According to PET-OMat-S+D3(BJ) (machine-learned potential), CsLiSe (space group P4/nmm) has a shear modulus (Hill average) of 14.14 GPa, a Young's modulus (Hill average) of 34.77 GPa, an elastic constant C11 of 39.66 GPa, an elastic constant C12 of 13.38 GPa, an elastic constant C13 of 14.43 GPa and an elastic constant C33 of 30.41 GPa.
According to MACE-MPA-0 (machine-learned potential), Ta5ZrC3 (space group P3m1, No. 156) (remark: doubtful: the cell is unstable against strain in DFT) has a shear modulus (Hill average) of 94.86 GPa, a Young's modulus (Hill average) of 252.1 GPa, an elastic constant C11 of 432.3 GPa, an elastic constant C12 of 153.2 GPa, an elastic constant C13 of 153.6 GPa and an elastic constant C33 of 423.4 GPa.
At the HSE06 level, BaNiBr6 (space group R-3m, No. 166) shows a shear modulus (Hill average) of 5.35 GPa, a Young's modulus (Hill average) of 13.64 GPa, an elastic constant C11 of 8.66 GPa, an elastic constant C12 of 4.72 GPa, an elastic constant C13 of 10.46 GPa and an elastic constant C33 of 56.54 GPa.
According to PET-OMAD-S (machine-learned potential), Pb4MgS3Se2 (space group I4mm, No. 107) has a shear modulus (Hill average) of 19.42 GPa, a Young's modulus (Hill average) of 51.54 GPa, an elastic constant C11 of 84.01 GPa, an elastic constant C12 of 54.06 GPa, an elastic constant C13 of 13.33 GPa and an elastic constant C33 of 117.3 GPa.
According to PET-OMAD-S (machine-learned potential), TiPtSi (space group P63mc, No. 186) has a shear modulus (Hill average) of 63.52 GPa, a Young's modulus (Hill average) of 169.2 GPa, an energy relative to the Pnma structure of 105.3 meV/atom, a Poisson's ratio (Hill average) of 0.332, a longitudinal speed of sound in a polycrystal of 5.038 km/s and a transverse speed of sound in a polycrystal of 2.525 km/s.
At the rigid-ion Morse (force field) level, ordered Zn2Si0.5Ge0.5O4 (space group F-43m, No. 216) shows a shear modulus (Hill average) of 95.95 GPa, a Young's modulus (Hill average) of 246.1 GPa, an elastic constant C11 of 284.1 GPa, an elastic constant C12 of 140.6 GPa, an elastic constant C44 of 116.6 GPa and a Poisson's ratio (Hill average) of 0.282.
According to PET-MAD-S 1.6 (machine-learned potential), KGaSnS4 (space group I-4, No. 82) has a shear modulus (Hill average) of 10.95 GPa, a Young's modulus (Hill average) of 28.06 GPa, an elastic constant C11 of 47.34 GPa, an elastic constant C12 of 12.18 GPa, an elastic constant C13 of 14.20 GPa and an elastic constant C33 of 24.74 GPa.
According to r2SCAN, rutile SnO2 (space group P42/mnm, No. 136) has a shear modulus (Hill average) of 98.44 GPa, a Young's modulus (Hill average) of 255.0 GPa, a highest zone-centre vibration of the computed cell of 764.9 cm⁻¹, a Poisson's ratio (Hill average) of 0.295, a longitudinal speed of sound in a polycrystal of 7.024 km/s and a transverse speed of sound in a polycrystal of 3.786 km/s. Experiment gives SnO2 (P42/mnm) a shear modulus of 101.8 GPa (single crystal, average of measured elastic constants), a Young's modulus of 233 GPa, a Poisson's ratio of 0.29 (single crystal, Voigt-Reuss-Hill average of ultrasonic elastic constants), a longitudinal speed of sound of 6.91 km/s (polycrystal, ultrasonic) and a transverse speed of sound of 3.4 km/s (cassiterite).
At the PET-OMat-S (machine-learned potential) level, PdAuCuIn (space group Pmmm, No. 47) shows a shear modulus (Hill average) of 33.99 GPa, a Young's modulus (Hill average) of 93.40 GPa, a Poisson's ratio (Hill average) of 0.374, a longitudinal speed of sound in a polycrystal of 3.728 km/s, a transverse speed of sound in a polycrystal of 1.674 km/s and an elastic Debye temperature of 220.9 K.
According to PBEsol, C3Ge2Si (space group Imm2, No. 44) has a shear modulus (Hill average) of 140.0 GPa, a Young's modulus (Hill average) of 333.8 GPa, a Poisson's ratio (Hill average) of 0.192, a longitudinal speed of sound in a polycrystal of 8.617 km/s and a transverse speed of sound in a polycrystal of 5.319 km/s.
According to PET-OMAD-S (machine-learned potential), SrLaAu2P2 (space group P-3m1, No. 164) has a shear modulus (Hill average) of 41.72 GPa, a Young's modulus (Hill average) of 106.3 GPa, an elastic constant C11 of 156.8 GPa, an elastic constant C12 of 61.00 GPa, an elastic constant C13 of 46.21 GPa and an elastic constant C33 of 104.1 GPa.
According to PET-MAD-S 1.6+D3(BJ) (machine-learned potential), Bi2STeCl2 (space group P3m1, No. 156) has a shear modulus (Hill average) of 12.69 GPa, a Young's modulus (Hill average) of 32.35 GPa, an elastic constant C11 of 55.86 GPa, an elastic constant C12 of 21.58 GPa, an elastic constant C13 of 14.15 GPa and an elastic constant C33 of 24.88 GPa.
At the PBEsol level, Cs3RbHFBr2 (space group Pm) shows a shear modulus (Hill average) of 4.57 GPa, a Young's modulus (Hill average) of 12.26 GPa, a highest zone-centre vibration of the computed cell of 552.6 cm⁻¹, an energy of mixing from Rb4HFBr2 and Cs4HFBr2 in the P2/m structure of 5.033 meV/atom, a Poisson's ratio (Hill average) of 0.341 and a longitudinal speed of sound in a polycrystal of 2.202 km/s.
According to PET-OMat-S (machine-learned potential), MoMn5 (space group C2/m) has a shear modulus (Hill average) of 54.21 GPa, a Young's modulus (Hill average) of 145.1 GPa, a Poisson's ratio (Hill average) of 0.338, a longitudinal speed of sound in a polycrystal of 5.108 km/s, a transverse speed of sound in a polycrystal of 2.526 km/s and an elastic Debye temperature of 368.0 K.
At the EAM (force field) level, TiAg3 (space group P63/mmc) shows a shear modulus (Hill average) of 32.19 GPa, a Young's modulus (Hill average) of 87.97 GPa, an elastic constant C11 of 155.6 GPa, an elastic constant C12 of 96.81 GPa, an elastic constant C13 of 72.68 GPa and an elastic constant C33 of 192.9 GPa.
According to Stillinger-Weber (force field), ordered Cd0.4Hg0.4Zn0.2Se (space group Cm, No. 8) has a shear modulus (Hill average) of 25.24 GPa, a Young's modulus (Hill average) of 65.71 GPa, a Poisson's ratio (Hill average) of 0.302, a longitudinal speed of sound in a polycrystal of 3.634 km/s, a transverse speed of sound in a polycrystal of 1.937 km/s and an elastic Debye temperature of 215.2 K.